* Na2O (sodium oxide) in Pn-3m: RPBE mean atomic volume 22.5 A^3/atom [observed: Na2O (Fm-3m): volume 14.25 Å³/atom (diffraction)]
* δ-GaSe in P63mc, +0.5% uniaxial strain along [11-20]: DFT (LDA) theoretical energy gap 0.69 eV [observed: GaSe (P63mc): band gap 3.5 eV (film, 1 layer, 77 K, scanning tunnelling spectroscopy)]
* Ba2SrZr3O9 in P-3m1: DFT-PBE average electron effective mass 0.50 m₀
* LiAg7O4 in C2/m: DFT-PBEsol mean atomic volume 16.5 A^3/atom
* ZrH4 in C2/c: rev-vdW-DF2 E_form 0.62 eV/atom
* wurtzite zinc selenide: DFT-PBEsol (remark: without LO-TO splitting) highest Γ-point phonon frequency 218 cm^-1 [observed: ZnSe (zinc blende, F-43m): highest zone-centre phonon 205 cm⁻¹ (powder, 300 K, Raman scattering)]
* InAu3O2 in Pmma: DFT-r2SCAN mean atomic volume 19.3 A^3/atom
* MgMoO3 in Cmcm: revPBE theoretical energy gap 0.00 eV